Within DFT (PBEsol), Ba2SrTi3O9 [Cmmm] (+1% biaxial strain in the (001) plane) (remark: doubtful) is found to have a hole effective mass mh* harmonically averaged over directions of 1.160 m_e.
NbWO4 (niobium tungsten oxide) [Pmn21] (+2.4% biaxial strain in the (001) plane) was studied in DFT (PBEsol), where its computed E_gap equals 0.00 eV.
Within DFT-LDA, VTaSe4 [P-6m2] is found to have a density of electronic states g(E) within roughly 0.2 eV on either side of the Fermi level of 0.756 states/eV per atom, a spin polarisation near the Fermi level of -12.94 % and a maximum site-projected spin moment of 0.646 Bohr magnetons.
Within AM05, GaB2AsSb2 [P3m1] is found to have a computed E_gap of 0.00 eV.
NaScHf2O6 [I-42m] (at 16 GPa) was studied in GLLB-SC, where its computed E_gap equals 6.26 eV.
Within PBE+U, Mn4VO8 (manganese vanadium oxide) [C2/m] is found to have a unit-cell parameter a of 10.56 angstrom, a lattice parameter b of 5.883 angstrom, a unit-cell edge length c of 4.995 angstrom and a β (conventional cell) of 110.4 deg.
Within DFT (PBE), PbZrO3 (lead zirconium oxide) [Pnma] is found to have a ΔEf of -2.48 eV/atom.
Within DFT (PBEsol), a two-dimensional structure of SnCuO2 (tin copper oxide) is found to have a unit-cell parameter a of 3.789 angstrom, an average distance from each atom to its closest neighbor of 2.002 angstrom, a thickness between the outermost atoms of 1.525 angstrom, a shortest O–neighbor distance in the first coordination shell of 1.926 angstrom and a distance from O to its farthest first-shell neighbor of 1.926 angstrom.
Within LDA (VWN), SrEuMg4Sb4 [P2/m] is found to have a net magnetic moment μ of 0.70 μB/atom.
Within DFT (PBEsol), Sn3Pb3P8 (tin lead phosphide) [P-6] (at 1 GPa) is found to have a volume per atom of 21.1 Å³/atom.
Within DFT (PBE), LaYGa2O6 (lanthanum yttrium gallium oxide) [R32] (on the lattice of LaYAl2O6) is found to have an average distance from each atom to its closest neighbor of 2.000 angstrom and a ⟨d⟩ from the Ga site to its 6 NNs of 1.936 angstrom.
rock-salt LaS (at 4.5 GPa) was studied in DFT (PBEsol), where its density of electronic states g(E) within roughly 0.2 eV on either side of the Fermi level equals 0.516 states/eV per atom and its average vF equals 7.551 10⁵ m/s.
Within DFT (PBEsol), ordered HgTe0.25Se0.75 [P-43m] (+3% biaxial strain in the (001) plane, other dimensions held) is found to have a computed E_gap of 0.00 eV.
zinc-blende Si0.5Ge0.5 was studied in GFN1-xTB (tight binding) (remark: without LO-TO splitting), where its top zone-centre optical mode equals 332 1/cm. When Si0.5Ge0.5 (diamond-type random alloy, Fd-3m) is measured, the highest zone-centre phonon is 490 cm⁻¹ (film, 300 K, Raman scattering).
Within MACE-MPA-0 (machine-learned potential), ordered Ba0.5Sr0.5O2 [I422] is found to have a ΔEf of -1.86 eV/atom.
CuBiO2 (copper bismuth oxide) [Immm] was studied in r2SCAN meta-GGA, where its distance from O to its farthest first-shell neighbor equals 1.824 angstrom.
paraelectric SnPS3 (+1.5% biaxial strain in the (001) plane) was studied in WC (remark: doubtful: it includes the strain energy of another functional's geometry), where its elastic strain energy equals 5.033 meV per atom.
Within DFT (PBE), InGa6Sb7 (indium gallium antimonide) [R3m] is found to have a ΔEf of -0.14 eV/atom.
ordered NbW0.75Mo0.25 [Pm] (-1.5% biaxial strain in the (001) plane) was studied in DFT (PBE), where its volume per atom equals 16.7 Å³/atom.
rutile SnO2 was studied in B3LYP, where its computed minimum direct band gap equals 2.877 eV. Measurements on it find a band gap of 3.6 eV (tetragonal).
Within DFT (PBE), beta-Ag2Te [P21/c] (-0.8% biaxial strain in the (010) plane) is found to have an elastic strain energy of 0.887 meV per atom and an avg. in-plane stress (+ = tension) of -0.754 GPa.
GaN [P63/mmc] was studied in rVV10, where its volume per atom equals 16.0 Å³/atom. In the lab, GaN (P63mc) shows a volume of 11.52 Å³/atom (diffraction).
ordered W0.5Mo0.5SSe [P3m1] (+1.2% biaxial strain in the (0001) plane) was studied in PBE+D3(BJ) (remark: without LO-TO splitting), where its top zone-centre optical mode equals 433 1/cm.
Within BLYP, Fe3Co3Si2 (iron cobalt silicide) [R3m] (+1% biaxial strain in the (0001) plane, other dimensions held) is found to have a density of electronic states g(E) within roughly 0.2 eV on either side of the Fermi level of 0.473 states/eV per atom, a spin polarisation near the Fermi level of -10.82 % and a maximum site-projected spin moment of 2.748 Bohr magnetons.